Formula & Symmetry & Case & Theory & Remark & Result & experiment \\
\hline
Na₂CrSnI₆ & R3 & - & PBEsol+DMFT & - & largest persistent d-electron local moment in the paramagnet 4.006 μ_B; instantaneous d-shell moment (maximum over sites) 4.076 μ_B & - \\
HfTaNb & P3m1 & - & DFT-HSE06 & - & density of electronic states g(E) within roughly 0.2 eV on either side of the Fermi level 0.994 states/eV per atom; Fermi velocity averaged over the Fermi surface 3.551 10⁵ m/s & - \\
Rb₂PbCd₂Te₄ & C2/m & - & DFT-r2SCAN & doubtful & effective mass of electrons 0.38 mₑ & - \\
Ga2AlP3 & C222 & on the lattice of Ga2AlAs3 & evGW@r2SCAN & - & calculated energy band gap 2.4 eV & - \\
MgMn₃SeSTe₂ & Pm & using the MgCd₃SeSTe₂ cell parameters & HSEsol & - & largest on-site spin moment 4.562 μ_B & - \\
ordered GaSe₀.₅S₀.₅ & Pmn2₁ & - & DFT-r2SCAN & - & minimum optical phonon frequency ω_min at the Γ point (imaginary modes negative) 58.58 cm⁻¹; average lattice thermal conductivity at room temperature 7.576 W/m·K; orientation-averaged phonon thermal conductivity at room temperature for isotopically pure material 7.685 W/m·K & - \\
ZnZr₃Ti₂ & P4/mmm & - & DFT-HSE06 & - & ΔEf 0.0 eV per atom & - \\
Ba2PI & R-3m & - & DFT-PBEsol & - & K0 29 GPa & - \\
NbN & Cm & using the WN cell parameters & DFT-HSE06 & - & density of electronic states g(E) within roughly 0.2 eV on either side of the Fermi level 0.190 states/eV per atom; Fermi velocity averaged over the Fermi surface 4.113 10⁵ m/s & - \\
Mg₃Sb₂ & P3̄m1 & +0.5% uniaxial deformation along [0001] & DFT-PBEsol & doubtful & c-axis component of the lattice thermal conductivity tensor at room temperature 1.932 W/m·K & Mg3Sb2 (P-3m1): thermal conductivity = 1.4 W/(m K) (300 K, lattice part, undoped p-type, approximate) \\
WMo₈ & I4/mmm & - & PET-MAD-S 1.6 (machine-learned potential) & - & second-order elastic constant C44 101.4 GPa; Voigt-Reuss-Hill Poisson ratio ν_VRH 0.262; longitudinal acoustic velocity (polycrystalline average) 5.356 km s⁻¹; vt (polycrystal) 3.043 km s⁻¹; ΘD (elastic) 401.0 K & - \\
Hf₂NbCN₂ & Imm2 & - & SevenNet-l3i5 (machine-learned potential) & - & K0 262 GPa & - \\
MgSnBr₆ & R3̄ & under biaxial strain of -1.5% in the (0001) plane & DFT-HSE06 & - & average volume per atom 29 Å3/atom & - \\
CdSe & Fm3̄m & under biaxial strain of +2% in the (001) plane & optB88-vdW & - & average volume per atom 24 Å3/atom & unstrained CdSe (P63mc): volume = 28.05 Å³/atom (diffraction) \\
K₂AgSbO₄ & I4̄ & under biaxial strain of -1% in the (001) plane & DFT-r2SCAN & doubtful & mean electronic dielectric constant ε∞ 3.314; orientationally averaged refractive index in the long-wavelength limit 1.820 & - \\
CsKScInCl₆ & R3 & - & DFT-PBEsol & - & mean electronic dielectric constant ε∞ 3.445; orientationally averaged refractive index in the long-wavelength limit 1.856; birefringence (ne − no) -0.030 & - \\
FePtCu2 & P4mm & - & DFT-HSE06 & - & minimum optical phonon frequency ω_min at the Γ point (imaginary modes negative) 91.72 cm⁻¹ & - \\
LiHfIrGe & F4̄3m & using the LiHfIrSi cell parameters & DFT-r2SCAN & - & nearest-neighbor distance averaged over all atoms 2.659 Å; mean bond length between the Ge site and its 8 nearest neighbours 2.659 Å & - \\
SnSe₂O₆ & P2₁/c & - & DFT-r2SCAN & - & mean electronic dielectric constant ε∞ 3.349; orientationally averaged refractive index in the long-wavelength limit 1.830 & - \\
Ru₂Co₂Ni & P2/m & under biaxial strain of -3% in the (001) plane & DFT-HSE06 & - & magnetic moment 1.3 μ_B/atom & - \\
Hf4SnPbAs6 & I-42m & - & OFR2 & - & density of electronic states g(E) within roughly 0.4 eV on either side of the Fermi level 0.393 states/eV per atom & - \\
MgSb₂ & Pna2₁ & - & DFT-PBEsol & doubtful & mean electronic dielectric constant ε∞ 10.81; orientationally averaged refractive index in the long-wavelength limit 3.288 & - \\
Mg5ZnO6 & P-4m2 & - & DFT-r2SCAN & - & calculated energy band gap 2.8 eV & - \\
YBiCu2O4 & P-3m1 & 1 + 1 superlattice & SevenNet-l3i5+D3(BJ) (machine-learned potential) & - & arithmetic mean of the Voigt and Reuss shear moduli 22.81 GPa; modulus of elasticity (Hill average) 63.91 GPa; highest Γ-point phonon frequency of the simulation cell 696.4 cm⁻¹; Voigt-Reuss-Hill Poisson ratio ν_VRH 0.401 & - \\
ZrRhAg2 & I4/mmm & - & SevenNet-l3i5 (machine-learned potential) & - & minimum optical phonon frequency ω_min at the Γ point (imaginary modes negative) 40.90 cm⁻¹ & - \\
MgSiO₃ & C2/m & - & DFT (LDA) & doubtful: it includes the strain energy of another functional's geometry & ΔEf -3.1 eV per atom & MgSiO3 (enstatite, Pbca): formation enthalpy = -1548.9 kJ/mol (298 K) \\
CaCuSn & P4/nmm & - & r2SCAN-L & - & density of electronic states g(E) within roughly 0.2 eV on either side of the Fermi level 0.532 states/eV per atom & - \\
Lu₂S₂O₆ClF & Pm & - & DFT-PBEsol & - & arithmetic mean of the Voigt and Reuss shear moduli 20.22 GPa; modulus of elasticity (Hill average) 52.96 GPa; highest Γ-point phonon frequency of the simulation cell 1028 cm⁻¹; Voigt-Reuss-Hill Poisson ratio ν_VRH 0.309; longitudinal acoustic velocity (polycrystalline average) 4.059 km s⁻¹; vt (polycrystal) 2.132 km s⁻¹ & - \\
CaCu2InS4 & I-42m & - & DFT-r2SCAN & - & density of electronic states g(E) within roughly 0.2 eV on either side of the Fermi level 0.313 states/eV per atom & - \\
ZrTe & P4/nmm & under biaxial strain of +2.4% in the (001) plane & vdW-DF3-opt1 & doubtful & minimum optical phonon frequency ω_min at the Γ point (imaginary modes negative) 45.11 cm⁻¹ & - \\
Y₃Sb₂Te & P3̄m1 & - & HSE12 & - & density of electronic states g(E) within roughly 0.2 eV on either side of the Fermi level 0.260 states/eV per atom & - \\
Rb₂AuCl & R3̄m & - & revM11 & - & calculated minimum direct band gap 7.530 eV & - \\